First-principles data

Within HSE06, LaIr₅ [P6/mmm, hexagonal] (r²SCAN geometry) is found to have a resistivity–mean free path product for transport along a, constant-λ approximation of 9.30 ×10⁻¹⁶ Ω m², a ρ₀λ product along c (constant mean free path approximation) of 5.75 ×10⁻¹⁶ Ω m² and a ρλ product (constant mean free path, from the direction-averaged conductivity) of 7.72 ×10⁻¹⁶ Ω m².

Within r2SCAN, an In atom (bonded to 4 O; 3.80 Å from the defect) at interstitial H (charge +1; as a hydroxyl; nearest metals Ga at 2.4 Å, Ga at 2.5 Å, In at 2.7 Å, Ga at 2.8 Å and In at 3.5 Å) in low-density non-crystalline InGaZnO₄ (mass density 5.53 g/cm³) (remark: such values missed their lab check, which had only other elements; a learned potential made the glass) is found to have a C_Q (e²qQ/h) of ¹¹⁵In of 140 MHz and an electric field gradient asymmetry parameter of 0.51.

C randomly substituted for N in ZrN [Fm3̄m, cubic] (concentration 6% on the nitrogen sublattice, 2.9 per 100 sites overall, frozen ions, orientationally averaged) was studied in LDA + Kubo-Greenwood on PBEsol geometries (remark: not checked against measurements), where its residual resistivity ρ0 equals 1.9 μΩ-cm and its ratio of residual resistivity ρ0 to defect content equals 0.66 μΩ cm per % of sites.

gaseous Si(vinyl)F2 (name: difluoro(vinyl)silicon) was studied in binary-encounter-Bethe (BEB) theory on Hartree-Fock orbitals with an ωB97M-V threshold (remark: not checked against measurements), where its electron-impact TICS at 10 eV equals 0.146 Å², its electron-impact TICS at 12 eV equals 0.429 Å², its electron-impact TICS at 15 eV equals 1.09 Å², its electron-impact TICS at 20 eV equals 2.45 Å², its electron-impact TICS at 30 eV equals 5.22 Å² and its electron-impact TICS at 50 eV equals 7.84 Å².

gaseous SiF3(OEt) (name: ethoxytrifluorosilane) was studied in PBE0-D3(BJ)//ωB97X-D3(BJ) (remark: not checked against measurements), where its IP_vert equals 11.51 eV and its IE_ad equals 10.58 eV.

Within r2SCAN+rVV10, polar o-HfO₂ with 18.8% of the cations replaced by La and 4.69% of the O sites left vacant as compensation (fully relaxed Hf₂₆La₆O₆₁ supercell, one special quasi-random structure) (remark: the polar phase is strongly distorted) is found to have an average Bader charge per La atom of 2.15 e, an average Bader charge per Hf atom of 2.71 e and an average Bader charge per O atom of -1.37 e.

Cu3Au-type Zr₃In was studied in RPBE, where its lattice parameter a equals 4.509 Å. As measured, Zr3In (Pm-3m) has a = 4.46 Å (diffraction).

Within r2SCAN+rVV10//rev-vdW-DF2, the reaction CHOH* → CH* + OH* on Al/Co-terminated CoAl(110) (remark: not checked against measurements; the slab's lower magnetic state isn't used) is found to have a ΔE of reaction with adsorbates at infinite separation of -1.54 eV.

the gas-phase dissociation Ta(NtBu)(NEtMe)3⁺ → Ta(NEtMe)3 + NtBu⁺ (rearranged) was studied in ωB97M-V//ωB97X-D3(BJ) (remark: not checked against measurements), where its 0 K dissociation energy equals 5.24 eV.

Within ωB97X-D3(BJ), gaseous TiCl4(PH3) (name: tetrachloro(phosphine)titanium) is found to have a center-to-ligand d_min(Ti–Cl) of 2.190 Å, a longest Ti–Cl distance from the central atom to a ligand of 2.202 Å, a R_Ti–P of 2.623 Å, a smallest Cl–Ti–Cl bond angle of 99 °, a largest chlorine–titanium–chlorine bond angle of 118 ° and a smallest ∠(Cl–Ti–P) of 81 °.

Within PBEsol + Boltzmann transport with a constant relaxation time, TiCr₂ [Fd3̄m, cubic] (r²SCAN geometry) (remark: the same calculation in r2SCAN missed its lab check on Hall coefficients for a constant mean free path; the mean Hall coefficient's sign depends on the scattering that is assumed) is found to have an ordinary low-field Hall coefficient RH at 295 K (negative for electrons) of 0.815 ×10⁻¹⁰ m³/C.

Within r2SCAN+rVV10, polar orthorhombic (Pca21) Hf0.5Zr0.5O2 with Be on 3.12% of the cation sites and compensating vacancies on 1.56% of the O sites (stress-free, one quasi-random Zr16Hf15BeO63 cell, uniform polarization reversal through the tetragonal structure) (remark: not checked against measurements) is found to have an energy barrier for polarization reversal of 40.6 meV per formula unit, an energy of the switched state relative to the initial state, with the dopant sites unchanged of 16.9 meV per formula unit and a switched charge density along c divided by two (Ps) of 47.0 μC cm⁻².

Within harmonic transition-state theory on rev-vdW-DF2, the reaction AlH2(Cp)* → AlH(Cp)* + H* on Al/Ir-terminated IrAl(110) (remark: this method missed its lab check on barriers; a bond is so stretched that an adsorbate may be little more than its pieces; the saddle has no imaginary mode on a rigid slab) is found to have a log10 of the rate constant of the forward reaction in s⁻¹ at 200 °C of 11.0, a log10 of the rate constant of the forward reaction in s⁻¹ at 300 °C of 11.4 and a log10 of the rate constant of the forward reaction in s⁻¹ at 400 °C of 11.6.

Within transition-state theory on ωB97M-V//r2SCAN+rVV10, (cyclopentadienyl)trimethoxohafnium adsorbed on a full inhibitor layer of acetic acid (bound by AcOH + OH* → C2H3O2* + H2O; 3.4 per nm²), less one molecule per cell, on amorphous SiO₂ with 4.1 OH per 100 Å² of surface (lateral cell area: 1.45 nm²) (remark: not checked against measurements; one patch of a glass that a learned potential made; the slab has a lower form; with estimated vibrations) is found to have an Arrhenius E_des for intact molecular desorption at 250 °C of 1.24 eV, a log10 of the rate coefficient for molecular desorption in s⁻¹ at 150 °C of 7.0, a log10 of the rate coefficient for molecular desorption in s⁻¹ at 250 °C of 9.9 and a log10 of the rate coefficient for molecular desorption in s⁻¹ at 350 °C of 11.8.

Within r2SCAN, wurtzite AlN with La on 8.33% of the cation sites ((0001) film at 0% biaxial strain, one quasi-random Al44La4N48 cell) (remark: not checked against measurements) is found to have a lattice parameter a of 3.184 Å and a lattice constant c of 5.082 Å.

Within ωB97M-V/C-PCM//B3LYP-D4, water attack that cleaves the Ge–N bond of the oxidized germanium nitride surface model Ge(OH)₃-NHGe(OH)₃ in an aqueous medium (3 additional explicit water molecules, pure water, associative mechanism) (remark: this method missed its lab check; the change with temperature is unreliable) is found to have a log10(k_Eyring/s⁻¹) per bond at 80 °C in pure water of 0.9 and a log10(k_Eyring/s⁻¹) per bond at 160 °C in pure water of 1.1.

Within r2SCAN+rVV10, N2 adsorbed on fluorinated monoclinic HfO2(-111), with 18.3 F per nm² (coverage 0.76 per nm², intact) (remark: not checked against measurements; the surface is metastable, as it has a lower form) is found to have a binding energy to the surface (negative if bound) of -0.22 eV.

A Ga atom (neighbours O at 1.77, 1.83 and 1.93 Å; H at 1.75 Å; nearest metal Ga at 3.14 Å; 1.75 Å from the defect) with the most spin in its sphere at an O vacancy holding two H (charge +1; as H2; the missing O was bonded to 1 In and 2 Ga; nearest metals Ga at 1.9 Å, Ga at 2.2 Å, In at 2.4 Å, Ga at 3.3 Å and Ga at 3.6 Å) in amorphous ternary oxide containing indium and gallium in a mole ratio of 1 to 5 was studied in LAK on r2SCAN geometries (remark: not checked against measurements; a learned potential made the glass; the isotropic part lacks core polarization; this form is never the stable one in HSE06), where its isotropic hyperfine coupling a_iso of gallium-69 equals 1350 MHz, its ⁶⁹Ga hyperfine tensor eigenvalue closest to zero equals 1277 MHz, its intermediate-magnitude principal value of the ⁶⁹Ga hyperfine tensor equals 1279 MHz and its largest-magnitude principal component of the gallium-69 hyperfine interaction equals 1493 MHz.

Within HSE06 + Boltzmann transport with a constant mean free path, MgAl₂Si₂ [P3̄m1, trigonal] (r²SCAN geometry) (remark: not checked against measurements) is found to have a transverse Lorentz-force magnetoresistance Δρ/ρ (mean over three axes, B × MFP = 100 T nm) of 3.6 %, a transverse Lorentz-force magnetoresistance Δρ/ρ (mean over three axes, B × MFP = 1000 T nm) of 120 %, an ordinary (orbital) longitudinal magnetoresistance averaged over three axes at a field–mean-free-path product of 100 T nm of 1.1 % and an ordinary (orbital) longitudinal magnetoresistance averaged over three axes at a field–mean-free-path product of 1000 T nm of 12 %.

An O atom (bonded to 2 In and 2 Ga; to 3 In and 1 Ga without the defect; 3.49 Å from the defect) at interstitial H (charge +1; as a hydroxyl; nearest metals Ga at 2.4 Å, In at 2.4 Å, Ga at 2.6 Å, Ga at 2.6 Å and In at 2.8 Å) in amorphous In-Ga oxide (In:Ga = 2:1) was studied in HSE06 on r2SCAN geometries (remark: such values missed their lab check; a learned potential made the glass; includes a lasting rearrangement of the glass), where its NQCC C_Q for ¹⁷O equals -1.89 MHz.

Within ωB97M-V without VV10//ωB97X-D3(BJ), gaseous HfCl3(NMe2) (name: trichloro(dimethylamido)hafnium) (remark: not checked against measurements) is found to have a mean static electronic polarisability of 17.2 Å³.

Within harmonic transition-state theory on rev-vdW-DF2, the reaction SiH2F* → SiH2* + F* on Si-terminated C49-TiSi2(021) (axes a < c < b) (remark: this method missed its lab check on barriers) is found to have a log10 of the rate constant of the forward reaction in s⁻¹ at 200 °C of 4.6, a log10 of the rate constant of the forward reaction in s⁻¹ at 300 °C of 5.9, a log10 of the rate constant of the forward reaction in s⁻¹ at 400 °C of 6.9 and a log₁₀(k_−1/s⁻¹), reverse step, per site with θ = 1 for each reacting adsorbate, T = 300 °C of 6.7.

An In atom (bonded to 6 O; 2.99 Å from the defect) at interstitial H (charge -1; as a hydroxyl; nearest metals In at 2.5 Å, In at 2.7 Å, Zn at 2.7 Å, In at 2.8 Å and Ga at 3.0 Å) in amorphous mixed oxide of indium, gallium and zinc in the atomic proportions 2:1:1 was studied in HSE06 on r2SCAN geometries (remark: such values missed their lab check, which had only other elements; a learned potential made the glass; metals trap two of the electrons, and in HSE06 such forms are almost never as stable as charge +1; includes a lasting rearrangement of the glass), where its C_Q (e²qQ/h) of ¹¹⁵In equals 100 MHz.

A top Ti atom (originally bonded to 5 O) on bare anatase TiO2(101) (1.55 nm² cell) was studied in r2SCAN+rVV10, where its Ti Bader charge equals 2.29 e and its length of the shortest bond between Ti and a surface atom equals 1.77 Å.

Within optB86b-vdW, a bilayer of H-MoSTe (S-Mo-Te from the bottom) on MoSe2 in AbA AbA stacking (anion positions in capital letters, lowest plane first, strained to remove the lattice mismatch) (remark: not checked against measurements; sensitive to the choice of valence shells) is found to have a stacking energy relative to AbA BcB of 85.57 meV per unit cell and a vertical distance between the nearest atomic planes of adjacent layers of 3.682 Å.

the conversion of H₂O and SiH(SiH₃)₂(OSiH₃) to SiH(OH)(SiH₃)(OSiH₃) and SiH₄ in an aqueous medium (solutes in molecular (undissociated) form, 1 M in pure water, implicit solvation only) was studied in DLPNO-CCSD(T)/CBS//B3LYP-D4 plus ωB97M-V/SMD solvation (remark: checked against only a few measurements), where its ΔG_rxn at 25 °C equals -103.9 kJ mol⁻¹.

Within HSE06 on r2SCAN geometries, an H atom (of a hydroxyl; nearest O at 0.985 and 1.81 Å; its O has Ga at 1.92 Å (which has 4 O), Zn at 2.01 Å (4 O), Zn at 2.18 Å (4 O)) at interstitial H (charge +1; as a hydroxyl; nearest metals Ga at 2.4 Å, Zn at 2.5 Å, Ga at 2.7 Å, Ga at 2.8 Å and Zn at 2.8 Å) in amorphous Ga-Zn oxide (Ga:Zn = 2:1) (remark: such values missed their lab check, which had only other elements; a learned potential made the glass) is found to have a NQCC C_Q for ²H of 0.234 MHz and an electric field gradient asymmetry parameter of 0.06.

Within HSE06, a Si dangling bond (backed by three Si, a centre of the Pb family) with added Cl near the interface of interface model 3 of SiO₂ on Si(001) (z = 0.9 Å into Si, with z = 0 at interface 1) (remark: one site in one model) is found to have a total spin magnetisation in charge state 0 of 0.00 μ_B, a d(Cl–Si), shortest bond of the Cl atom, q = 0 of 2.072 Å and an intrinsic atomic orbital charge, Cl atom, q = 0 of -0.27 e.

An ordered monolayer of the thiol C12H10S (R-SH → RS* + ½ H2, R = biphenyl-4-yl) on bare Pt(111) surface (grafting density 5 molecules/nm², 2 per simulation cell) was studied in optB88-vdW on rev-vdW-DF2 geometries (remark: not checked against measurements; noisy by about 0.05 eV), where its work function Φ of the uncoated substrate equals 6.00 eV.

the gas-phase reaction WCl5(NMe2) → WCl5 + NMe2 was studied in ωB97M-V//PBE0-D3(BJ) (remark: not checked against measurements; unsure, as CCSD(T) disagrees; spin-orbit coupling is treated only roughly), where its enthalpy of bond dissociation at 298 K equals 180.9 kJ mol⁻¹, its ΔGr at 298 K and 1 bar equals 126 kJ mol⁻¹, its ΔGr at 500 K and 1 bar equals 89 kJ mol⁻¹ and its ΔGr at 700 K and 1 bar equals 53 kJ mol⁻¹.

perovskite-type KNbO₃ ((001)-oriented film under +1% biaxial strain, Amm2 phase, pseudocubic axes with a ≤ b) was studied in PBEsol on r2SCAN+rVV10 geometries (remark: this method missed its lab check), where its ε∞,aa equals 5.18, its relative permittivity at optical frequencies for E ∥ b equals 5.18 and its electronic (ion-clamped) permittivity along c equals 5.91.

Within r2SCAN, a-Ga₂O₃:H_i (charge +1, H bonded to an O whose Ga neighbours lie at 1.86 and 1.95 Å, next O at 1.62 Å from the H) (remark: a learned potential made the glass; this method's wavenumbers just missed their lab check) is found to have a ν_O-H (harmonic) of 2877 cm-1, an O–H distance of 1.009 Å and a Bader charge on H of 0.63 e.